With WC, we obtain for ScAlN<sub>2</sub> (P3m1) a calculated direct band gap of 3.050 eV.

With rigid-ion Morse (force field), we obtain for Li<sub>2</sub>CaSiO<sub>4</sub> (I-42m) an atomic volume of 10 A^3/atom. As measured, it has a volume of 10.33 Å³/atom (diffraction).

Calculations on InGaN<sub>2</sub> (P3m1) with PBEsol yield a cell parameter a of 3.354 angstrom, a unit-cell edge length c of 16.50 angstrom, a crystal density of 6.585 g/cc, a ⟨d<sub>NN</sub>⟩ of 2.015 angstrom, a shortest N nearest-neighbour distance of 1.924 angstrom and a distance from nitrogen to the furthest atom in its first coordination sphere of 2.174 angstrom.

Calculations on BaCaHf2O6 (P4/mmm) (on the lattice of SrCaHf2O6) with r2SCAN yield a calculated direct band gap of 4.339 eV.

Calculations on TaHfMoC<sub>3</sub> (P3m1) with r2SCAN yield a density of states within about 0.2 eV of the Fermi energy of 0.389 states/eV per atom.

Calculations on a sheet of WReSSe<sub>3</sub> with RPBE+SOC yield a density of states within about 0.2 eV of the Fermi energy of 0.409 states/eV per atom.

With PBE+D3(BJ), we obtain for TaWAs2Cl2 (P-6m2) (remark: without LO-TO splitting) a highest Γ-point phonon frequency of 300 1/cm.

Calculations on CaNi<sub>2</sub>As<sub>2</sub> (I4/mmm) with PBEsol yield a crystal density of 6.362 g/cc, a ⟨d<sub>NN</sub>⟩ of 2.493 angstrom, a cell parameter a of 4.036 angstrom, a unit-cell edge length c of 9.847 angstrom and an average nearest-neighbor distance at the 4-coordinate Ni site of 2.332 angstrom. Measurements on it find a = 4.053, c = 9.9 Å.

With MACE-MPA-0 (machine-learned potential), we obtain for GeSi<sub>3</sub>O<sub>8</sub> (C2) (+0.8% axial strain in the [010] direction) a strain energy E<sub>s</sub> of 0.152 meV per atom and a tension-positive uniaxial stress of 0.389 GPa.

With PET-OMAD-S (machine-learned potential), we obtain for Cd4Te3Se (P-43m) (-3% biaxial strain in the (111) plane) a strain energy E<sub>s</sub> of 13.34 meV per atom and a mean biaxial stress (tension positive) of -2.212 GPa.

With LDA, we obtain for WSnHfSe<sub>6</sub> (P3m1) a density of states within about 0.2 eV of the Fermi energy of 0.224 states/eV per atom.

Calculations on SnGeSeTe (P4/mmm) with PBE yield an atomic volume of 28 A^3/atom.

With SCAN, we obtain for LiPtCd<sub>2</sub> (Fm-3m) a density of states within about 0.2 eV of the Fermi energy of 0.303 states/eV per atom and a ⟨v<sub>F</sub>⟩ of 10.78 10⁵ m/s.

Calculations on Al<sub>4</sub>NAs<sub>3</sub> (R3m) with PBEsol yield an atomic volume of 20 A^3/atom.

Calculations on FeGa2Te4 (P-42m) (+1% biaxial strain in the (001) plane) with LDA yield a density of states within about 0.4 eV of the Fermi energy of 0.471 states/eV per atom and a largest single-site spin moment (m<sub>max</sub>) of 2.939 Bohr magnetons.

With PBEsol, we obtain for ScInN<sub>2</sub> (R-3m) an atomic volume of 12 A^3/atom.